DFT results

Compound; Space group; Case; expt.; Theory; Remark; Highest zone-center phonon frequency [cm⁻¹]
tetragonal SrAuSF; P4/nmm, no. 129; -; -; r2SCAN; without LO-TO splitting; 310
monoclinic tin sesquisulfide; C2/m, no. 12; -; -; LDA; without LO-TO splitting; 292
Ti2W3; R-3m; +3% biaxial strain in the (0001) plane, other dimensions held; -; MACE-MPA-0 (machine-learned potential); without LO-TO splitting; 253
orthorhombic Bi4Se3O4; Amm2, no. 38; (010) in-plane biaxial strain of -2.4%; -; PBEsol; without LO-TO splitting; 411
Mg2Y2CuAu3; I4mm; -; -; PET-MAD-S 1.6 (machine-learned potential); without LO-TO splitting; 242
Ti3Ir2Ga3; P-62m; -; -; MACE-MPA-0 (machine-learned potential); without LO-TO splitting; 244
β-GaS; P63/mmc; -; highest zone-centre phonon 357.6 cm⁻¹ (β, 298 K, A1g mode, Raman); rVV10; without LO-TO splitting; 343
FeInAl2; I4/mmm; -; -; PBEsol; without LO-TO splitting; 332
orthorhombic Ga2TaAsO8; Cmmm, no. 65; -3.6% biaxial strain parallel to (010), zero out-of-plane strain; -; r2SCAN; without LO-TO splitting; 1017
rhombohedral YGaCO; R-3m, no. 166; -; -; SevenNet-l3i5+D3(BJ) (machine-learned potential); without LO-TO splitting; 603
ScBiS; P4/nmm; -; -; PET-OMat-S (machine-learned potential); without LO-TO splitting; 298
LuHfZr2; Cmmm; -; -; PBEsol; without LO-TO splitting; 142
cubic MnIr2Al; Fm-3m, no. 225; with the lattice vectors of MnCo2Al; -; PET-OMat-S (machine-learned potential); without LO-TO splitting; 436
rhombohedral Zn3In2O6; R3m, no. 160; -; -; PBEsol; without LO-TO splitting; 700
K2AgIrCl6; P-3m1; -; -; PBEsol; without LO-TO splitting; 323
tetragonal ordered Zr2Ge0.5Si0.5; I422, no. 97; -; -; PBEsol; without LO-TO splitting; 326
NbSn3S8; P-3m1; -; -; r2SCAN+D3(BJ); without LO-TO splitting; 342
orthorhombic ordered Si0.5Ge0.5; Amm2, no. 38; -; Si0.5Ge0.5 (diamond-type random alloy, Fd-3m): highest zone-centre phonon 490 cm⁻¹ (film, 300 K, Raman scattering); r2SCAN; without LO-TO splitting; 477
orthorhombic Zr3TaCN3; Amm2, no. 38; -; -; PET-MAD-S 1.6 (machine-learned potential); without LO-TO splitting; 610
trigonal MgIr2Sn2; P-3m1, no. 164; (11-20) in-plane biaxial strain of +0.75%; -; PET-OMat-S (machine-learned potential); without LO-TO splitting; 286
LiZrCu4; F-43m; +1.5% shear strain between [110] and [001]; -; PBEsol; without LO-TO splitting; 368
calcium metagermanate perovskite; Pnma, no. 62; (100) in-plane biaxial strain of -0.75%; -; r2SCAN; without LO-TO splitting; 805
hexagonal NaCaLuH6; P-6, no. 174; under 2.5 GPa; -; HSE06; without LO-TO splitting; 1287
monoclinic Cd3ZnSe3Te; Cm, no. 8; uniaxial ε_[100] = +1.5%, ε⊥ = 0; -; MACE-MPA-0 (machine-learned potential); without LO-TO splitting; 168